## tetragonal TaWC₂ in #123
PBEsol results
calculated density: 15.26 g cm⁻³
mean distance to the closest neighbouring atom: 2.195 Å
mean bond length at the Ta site for 6-fold coordination: 2.195 Å
mean bond length at the W site for 6-fold coordination: 2.195 Å

## hexagonal CoBr₃ (cobalt(III) bromide) in #193
rev-vdW-DF2 results
calculated density: 4.911 g cm⁻³
mean distance to the closest neighbouring atom: 2.394 Å
unit cell dimension a: 6.281 Å
c: 5.911 Å
mean bond length at the Br site for 2-fold coordination: 2.394 Å

## orthorhombic barium plumbate
r2SCAN results
calculated density: 8.224 g cm⁻³
mean distance to the closest neighbouring atom: 2.278 Å
unit cell dimension a: 6.053 Å
lattice parameter b: 8.546 Å
c: 6.128 Å
mean bond length at the Pb site for 6-fold coordination: 2.176 Å
experiment: a = 6.007, b = 8.476, c = 6.063 Å (diffraction, on the paper's own axes); BaPbO3 (perovskite type): density = 8.352 g/cm³ (X-ray cell volume)

## cubic SiGeO₄ in #216
PBEsol results
calculated density: 2.412 g cm⁻³
mean distance to the closest neighbouring atom: 1.628 Å
mean bond length at the Si site for 4-fold coordination: 1.611 Å
mean bond length at the Ge site for 4-fold coordination: 1.716 Å

## Ti4FeCo3 in Im-3m
PBE results
calculated density: 6.663 g cm⁻³
mean distance to the closest neighbouring atom: 2.579 Å
unit cell dimension a: 5.957 Å
mean bond length at the Fe site for 8-fold coordination: 2.579 Å
mean bond length at the Co site for 8-fold coordination: 2.579 Å

## rhombohedral RuCoPd₂Si₈ in #166
PBE results
calculated density: 5.490 g cm⁻³
mean distance to the closest neighbouring atom: 2.395 Å
unit cell dimension a: 3.951 Å
c: 40.09 Å
mean bond length at the Pd site for 8-fold coordination: 2.502 Å

## TiSiN2O in Cm
PBE results
calculated density: 2.990 g cm⁻³
mean distance to the closest neighbouring atom: 1.731 Å
unit cell dimension a: 5.365 Å
lattice parameter b: 9.617 Å
c: 5.239 Å
lattice angle β of the conventional cell: 99.61 °

## orthorhombic Sr₇CaIn₂Bi₂ in #42
r2SCAN results
calculated density: 4.480 g cm⁻³
mean distance to the closest neighbouring atom: 3.366 Å
unit cell dimension a: 10.48 Å
lattice parameter b: 10.49 Å
c: 17.54 Å
mean bond length at the Ca site for 12-fold coordination: 3.722 Å

## orthorhombic silicon disulfide
PBE+D3(BJ) results
calculated density: 2.143 g cm⁻³
mean distance to the closest neighbouring atom: 2.142 Å
unit cell dimension a: 5.407 Å
lattice parameter b: 9.562 Å
c: 5.527 Å
mean bond length at the S site for 2-fold coordination: 2.142 Å
experiment: density = 2020 kg/m³ (298 K), a = 5.564 Å (structure determination, on the paper's own axes)

## monoclinic MoWReS₆ in #8
PBE+D3(BJ) results
calculated density: 7.120 g cm⁻³
mean distance to the closest neighbouring atom: 2.397 Å
unit cell dimension a: 16.26 Å
lattice parameter b: 3.143 Å
c: 6.272 Å
lattice angle β of the conventional cell: 106.6 °

## monoclinic Pb₃Sn₂Se₂S₃ in #12
r2SCAN results
calculated density: 6.854 g cm⁻³
mean distance to the closest neighbouring atom: 2.921 Å
unit cell dimension a: 14.05 Å
lattice parameter b: 4.237 Å
c: 10.40 Å
lattice angle β of the conventional cell: 119.5 °

## monoclinic Ta₃Nb₃PN₅ in #5
PBE results
calculated density: 10.80 g cm⁻³
mean distance to the closest neighbouring atom: 2.222 Å
unit cell dimension a: 4.226 Å
lattice parameter b: 10.57 Å
c: 6.650 Å
lattice angle β of the conventional cell: 107.3 °

## Pt4SiGe3 in I4mm
r2SCAN results
calculated density: 13.59 g cm⁻³
mean distance to the closest neighbouring atom: 2.478 Å
unit cell dimension a: 4.997 Å
c: 10.05 Å
mean bond length at the Pt site for 6-fold coordination: 2.578 Å

## tetragonal Si₅Ge₂C in #111
PBEsol results
calculated density: 3.498 g cm⁻³
mean distance to the closest neighbouring atom: 2.135 Å
unit cell dimension a: 5.204 Å
c: 5.217 Å
mean bond length at the Ge site for 4-fold coordination: 2.360 Å
mean bond length at the C site for 4-fold coordination: 2.006 Å

## trigonal ScSnGeSbSeS₄ in #156
rVV10 results
calculated density: 4.389 g cm⁻³
mean distance to the closest neighbouring atom: 2.728 Å
unit cell dimension a: 3.945 Å
c: 15.87 Å
mean bond length at the Se site for 3-fold coordination: 2.662 Å
mean bond length at the S site for 3-fold coordination: 2.749 Å

## orthorhombic RbSrCl₃ in #63
PBE results
calculated density: 2.777 g cm⁻³
mean distance to the closest neighbouring atom: 2.981 Å
unit cell dimension a: 4.335 Å
lattice parameter b: 14.42 Å
c: 10.70 Å
mean bond length at the Rb site for 8-fold coordination: 3.486 Å

## CuAu-ordered InGaP2 in P-4m2
PBE results
calculated density: 4.342 g cm⁻³
mean distance to the closest neighbouring atom: 2.450 Å
mean bond length at the In site for 4-fold coordination: 2.555 Å
mean bond length at the Ga site for 4-fold coordination: 2.415 Å

## hexagonal BaNi₂Al₉ in #191
PBEsol results
calculated density: 3.897 g cm⁻³
mean distance to the closest neighbouring atom: 2.523 Å
unit cell dimension a: 7.893 Å
c: 3.930 Å
mean bond length at the Ni site for 9-fold coordination: 2.467 Å
experiment: density = 3.8 g/cm³ (single crystal, measured density), a = 7.93, c = 3.96 Å (single crystal, X-ray diffraction)

## tetragonal IrPd in #123
PBE results
calculated density: 16.76 g cm⁻³
mean distance to the closest neighbouring atom: 2.748 Å
mean bond length at the Pd site for 12-fold coordination: 2.756 Å
mean bond length at the Ir site for 12-fold coordination: 2.756 Å

## orthorhombic MgCd₂Zn₃O₆ in #47
PBEsol results
calculated density: 6.847 g cm⁻³
mean distance to the closest neighbouring atom: 2.172 Å
unit cell dimension a: 3.118 Å
lattice parameter b: 4.469 Å
c: 9.420 Å
mean bond length at the Mg site for 6-fold coordination: 2.218 Å

## rhombohedral MgGeTi₂O₆ in #146
PBEsol results
calculated density: 4.409 g cm⁻³
mean distance to the closest neighbouring atom: 1.933 Å
unit cell dimension a: 5.146 Å
c: 14.22 Å
mean bond length at the Mg site for 6-fold coordination: 2.116 Å
mean bond length at the Ge site for 6-fold coordination: 2.257 Å

## orthorhombic Hf₃ZrCN₃ in #38
PBE results
calculated density: 11.76 g cm⁻³
mean distance to the closest neighbouring atom: 2.269 Å
unit cell dimension a: 3.237 Å
lattice parameter b: 6.483 Å
c: 9.160 Å
mean bond length at the Hf site for 6-fold coordination: 2.282 Å

## monoclinic TaNb₂AsP₂ in #8
PBEsol results
calculated density: 8.690 g cm⁻³
mean distance to the closest neighbouring atom: 2.526 Å
unit cell dimension a: 11.86 Å
lattice parameter b: 3.353 Å
c: 10.09 Å
lattice angle β of the conventional cell: 106.4 °

## In in I4/mmm
PBEsol results
calculated density: 7.484 g cm⁻³
mean distance to the closest neighbouring atom: 3.276 Å
experiment: density = 7.31 g/cm³ (A6, 298 K)